Computed values

Within r²SCAN, cubic Pt3Rh (space group Pm-3m, No. 221) is found to have an a of 3.906 angstrom, a volumetric mass density of 19.18 g/cm³, a ⟨d_NN⟩ of 2.762 angstrom and an average distance from Pt to its 12 nearest neighbors of 2.762 angstrom. rhombohedral Mg2Cu3S4Te (space group R3m, No. 160) (-3% uniaxial strain along [0001]) was studied in r²SCAN, where its a equals 3.876 angstrom, its cell parameter along the c axis equals 47.71 angstrom, its volumetric mass density equals 3.973 g/cm³, its ⟨d_NN⟩ equals 2.325 angstrom, its shortest Te–neighbor distance in the first coordination shell equals 2.711 angstrom and its longest Te bond length in the first coordination shell equals 2.811 angstrom. monoclinic NiCu3 (space group C2/m, No. 12) was studied in GGA-PBEsol, where its a equals 4.324 angstrom, its lattice parameter b equals 2.491 angstrom, its cell parameter along the c axis equals 8.307 angstrom, its volumetric mass density equals 9.396 g/cm³, its ⟨d_NN⟩ equals 2.483 angstrom and its average distance from Cu to its 12 nearest neighbors equals 2.501 angstrom. rhombohedral NiPtBr6 (space group R-3, No. 148) was studied in r²SCAN (remark: not the ground state), where its a equals 6.335 angstrom, its cell parameter along the c axis equals 17.20 angstrom, its volumetric mass density equals 6.111 g/cm³ and its ⟨d_NN⟩ equals 2.514 angstrom. When TiAgF6 (P-1) is measured, a = 5.16, b = 5.161, c = 5.675 Å (powder, on the paper's own axes). Within GGA-PBEsol, TiAgF6 (space group P-1) is found to have an a of 5.174 angstrom, a lattice parameter b of 5.375 angstrom, a cell parameter along the c axis of 5.513 angstrom, a volumetric mass density of 3.846 g/cm³ and a ⟨d_NN⟩ of 1.897 angstrom. Pt2SeS (space group Fmmm) (-2.25% uniaxial strain along [100]) was studied in HSE06, where its a equals 7.027 angstrom, its lattice parameter b equals 7.198 angstrom, its cell parameter along the c axis equals 12.55 angstrom, its volumetric mass density equals 10.49 g/cm³, its ⟨d_NN⟩ equals 2.357 angstrom and its shortest S–neighbor distance in the first coordination shell equals 2.336 angstrom. Experiment gives unstrained BeSiN2 (wurtzite, P63mc) a density of 3.24 g/cm³ (calculated from lattice parameters, X-ray). Within r²SCAN, chalcopyrite BeSiN2 (space group I-42d, No. 122) (+1% biaxial strain in the (110) plane) is found to have an a of 4.067 angstrom, a cell parameter along the c axis of 8.201 angstrom, a volumetric mass density of 3.189 g/cm³, a ⟨d_NN⟩ of 1.753 angstrom, a shortest Si–neighbor distance in the first coordination shell of 1.746 angstrom and a longest Si bond length in the first coordination shell of 1.751 angstrom. Rh5Zn (space group P4/mmm) (+0.8% biaxial strain in the (001) plane) was studied in r²SCAN, where its a equals 2.727 angstrom, its cell parameter along the c axis equals 11.07 angstrom, its volumetric mass density equals 11.69 g/cm³, its ⟨d_NN⟩ equals 2.661 angstrom, its shortest Rh–neighbor distance in the first coordination shell equals 2.643 angstrom and its longest Rh bond length in the first coordination shell equals 2.727 angstrom. When CaPtSi3 (I4mm) is measured, a = 4.218 Å (298 K, powder X-ray diffraction). CaPtSi3 (space group I4mm) was studied in r²SCAN, where its a equals 4.226 angstrom, its cell parameter along the c axis equals 9.846 angstrom, its volumetric mass density equals 6.033 g/cm³ and its ⟨d_NN⟩ equals 2.544 angstrom. Within r²SCAN, tetragonal V2Ru3Zn (space group P4/mmm, No. 123) is found to have an a of 2.992 angstrom, a cell parameter along the c axis of 8.959 angstrom, a volumetric mass density of 9.743 g/cm³ and a ⟨d_NN⟩ of 2.543 angstrom. monoclinic Sr2PtI (space group P21/m, No. 11) was studied in GGA-PBEsol, where its a equals 6.229 angstrom, its lattice parameter b equals 4.488 angstrom, its cell parameter along the c axis equals 9.163 angstrom, its volumetric mass density equals 6.552 g/cm³, its ⟨d_NN⟩ equals 3.110 angstrom and its conventional-cell β equals 100.3 deg. Within r²SCAN, tetragonal IrAgCu2 (space group P4/mmm, No. 123) (at 2.5 GPa) is found to have an a of 2.714 angstrom, a cell parameter along the c axis of 7.311 angstrom, a volumetric mass density of 13.17 g/cm³, a ⟨d_NN⟩ of 2.623 angstrom, a shortest Cu–neighbor distance in the first coordination shell of 2.595 angstrom and a longest Cu bond length in the first coordination shell of 2.714 angstrom. Within r²SCAN, tetragonal TaZn3 (space group P4/mmm, No. 123) is found to have an a of 2.865 angstrom, a cell parameter along the c axis of 7.200 angstrom, a volumetric mass density of 10.59 g/cm³ and a ⟨d_NN⟩ of 2.666 angstrom. Within r²SCAN, cubic ScCo4Zn (space group F-43m, No. 216) (+4.5% uniaxial strain along [111]) is found to have an a of 6.804 angstrom, a volumetric mass density of 7.312 g/cm³, a ⟨d_NN⟩ of 2.508 angstrom, a shortest Zn–neighbor distance in the first coordination shell of 2.770 angstrom, a longest Zn bond length in the first coordination shell of 3.005 angstrom and an avg. transverse strain ε_T of -1.343 %. Within r²SCAN, rhombohedral In4Al3As2Sb5 (space group R3m, No. 160) (+1% uniaxial strain along [0001]) is found to have an a of 4.416 angstrom, a cell parameter along the c axis of 76.87 angstrom, a volumetric mass density of 4.984 g/cm³, a ⟨d_NN⟩ of 2.675 angstrom, a shortest As–neighbor distance in the first coordination shell of 2.483 angstrom and a longest As bond length in the first coordination shell of 2.690 angstrom. trigonal InAl2N3 (space group P-3m1, No. 164) (at 6 GPa) was studied in r²SCAN, where its a equals 2.977 angstrom, its cell parameter along the c axis equals 7.398 angstrom, its volumetric mass density equals 6.165 g/cm³, its ⟨d_NN⟩ equals 2.079 angstrom, its shortest N–neighbor distance in the first coordination shell equals 2.039 angstrom and its longest N bond length in the first coordination shell equals 2.251 angstrom. Measurements on YAl3 (P63/mmc) find a = 6.276, c = 4.582 Å. Measurements on YAl3 (phase not stated) find a density of 3.613 g/cm³ (X-ray density). D019 YAl3 was studied in r²SCAN, where its a equals 6.318 angstrom, its cell parameter along the c axis equals 4.540 angstrom, its volumetric mass density equals 3.594 g/cm³, its ⟨d_NN⟩ equals 2.828 angstrom and its d_min(Al–any atom) equals 2.749 angstrom. Within r²SCAN, triclinic MgGa2Se3Te (space group P1, No. 1) is found to have an a of 5.836 angstrom, a lattice parameter b of 5.946 angstrom, a cell parameter along the c axis of 6.823 angstrom, a volumetric mass density of 4.578 g/cm³, a ⟨d_NN⟩ of 2.476 angstrom and a shortest Se–neighbor distance in the first coordination shell of 2.425 angstrom. HPbSeCl (space group C2/m) was studied in r2SCAN+rVV10, where its a equals 11.05 angstrom, its lattice parameter b equals 4.283 angstrom, its cell parameter along the c axis equals 9.041 angstrom, its volumetric mass density equals 5.512 g/cm³, its ⟨d_NN⟩ equals 2.114 angstrom and its conventional-cell β equals 114.7 deg. Within r²SCAN, tetragonal ordered Ga0.2Al0.8N (space group I-4, No. 82) (at 10 GPa) is found to have an a of 6.845 angstrom, a cell parameter along the c axis of 4.332 angstrom, a volumetric mass density of 4.052 g/cm³, a ⟨d_NN⟩ of 1.868 angstrom, a shortest N–neighbor distance in the first coordination shell of 1.860 angstrom and a longest N bond length in the first coordination shell of 1.928 angstrom. Within r²SCAN, trigonal Ta2WMo2C5 (space group P3m1, No. 156) is found to have an a of 2.960 angstrom, a cell parameter along the c axis of 14.23 angstrom, a volumetric mass density of 12.27 g/cm³ and a ⟨d_NN⟩ of 2.203 angstrom. Pd4AuAl (space group P-1) was studied in r²SCAN, where its a equals 3.768 angstrom, its lattice parameter b equals 4.807 angstrom, its cell parameter along the c axis equals 5.707 angstrom, its volumetric mass density equals 11.91 g/cm³, its ⟨d_NN⟩ equals 2.706 angstrom and its average distance from Al to its 12 nearest neighbors equals 2.752 angstrom. Within r2SCAN+rVV10, ZrPt2S2Te4 (space group P3m1) (+0.75% biaxial strain in the (0001) plane) is found to have an a of 3.871 angstrom, a cell parameter along the c axis of 16.86 angstrom, a volumetric mass density of 8.010 g/cm³, a ⟨d_NN⟩ of 2.674 angstrom, a shortest Zr–neighbor distance in the first coordination shell of 2.885 angstrom and a longest Zr bond length in the first coordination shell of 2.886 angstrom. When unstrained Pd2CuSn (cabriite, Pmmm) is measured, the density is 11.1 g/cm³ (directly measured, natural mineral). tetragonal Pd2CuSn (space group I4/mmm, No. 139) (-4.5% biaxial strain in the (010) plane) was studied in r²SCAN, where its a equals 4.155 angstrom, its cell parameter along the c axis equals 7.071 angstrom, its volumetric mass density equals 10.83 g/cm³, its ⟨d_NN⟩ equals 2.728 angstrom, its shortest Pd–neighbor distance in the first coordination shell equals 2.728 angstrom and its longest Pd bond length in the first coordination shell equals 3.117 angstrom. TiTaMnIr (space group F-43m) was studied in r²SCAN, where its a equals 6.187 angstrom, its volumetric mass density equals 13.35 g/cm³ and its ⟨d_NN⟩ equals 2.679 angstrom. When LaPdP (P63/mmc) is measured, a = 4.269, c = 7.909 Å (Ni2In type). Within GGA-PBEsol, hexagonal LaPdP (space group P63/mmc, No. 194) is found to have an a of 4.226 angstrom, a cell parameter along the c axis of 7.917 angstrom, a volumetric mass density of 7.495 g/cm³ and a ⟨d_NN⟩ of 2.674 angstrom. Within r²SCAN, tetragonal ordered Mg0.5Zn0.5O (space group P4/mmm, No. 123) (at 15 GPa) is found to have an a of 2.929 angstrom, a cell parameter along the c axis of 4.138 angstrom, a volumetric mass density of 5.692 g/cm³, a ⟨d_NN⟩ of 2.069 angstrom, a shortest O–neighbor distance in the first coordination shell of 2.069 angstrom and a longest O bond length in the first coordination shell of 2.071 angstrom. trigonal PtSi4C4Sn (space group P3m1, No. 156) (+1% biaxial strain in the (11-20) plane) was studied in r²SCAN, where its a equals 3.205 angstrom, its cell parameter along the c axis equals 14.64 angstrom, its volumetric mass density equals 6.093 g/cm³, its ⟨d_NN⟩ equals 1.944 angstrom, its shortest C–neighbor distance in the first coordination shell equals 1.847 angstrom and its longest C bond length in the first coordination shell equals 1.964 angstrom. Within HSE06, rhombohedral ordered Zn0.2Cd0.8S0.4Se0.6 (space group R3m, No. 160) (+1% biaxial strain in the (0001) plane) is found to have an a of 4.239 angstrom, a cell parameter along the c axis of 51.51 angstrom, a volumetric mass density of 5.071 g/cm³, a ⟨d_NN⟩ of 2.555 angstrom, a shortest Cd–neighbor distance in the first coordination shell of 2.542 angstrom and a longest Cd bond length in the first coordination shell of 2.654 angstrom. Within r2SCAN+D3(BJ), triclinic ordered AlTeBr0.25Cl0.25I0.5 (space group P1, No. 1) is found to have an a of 7.754 angstrom, a lattice parameter b of 7.755 angstrom, a cell parameter along the c axis of 8.154 angstrom, a volumetric mass density of 3.863 g/cm³ and a ⟨d_NN⟩ of 2.443 angstrom. Within r²SCAN, tetragonal ZrTa2Si2 (space group P4/mbm, No. 127) is found to have an a of 6.877 angstrom, a cell parameter along the c axis of 3.486 angstrom, a volumetric mass density of 10.26 g/cm³ and a ⟨d_NN⟩ of 2.575 angstrom. In experiments on SiP (Cmc21), the density is 2.4 g/cm³ (powder). Within r2SCAN+rVV10, monoclinic SiP (space group C2/m, No. 12) is found to have an a of 15.84 angstrom, a lattice parameter b of 3.525 angstrom, a cell parameter along the c axis of 9.345 angstrom, a volumetric mass density of 2.368 g/cm³, a ⟨d_NN⟩ of 2.266 angstrom and a conventional-cell β of 107.7 deg.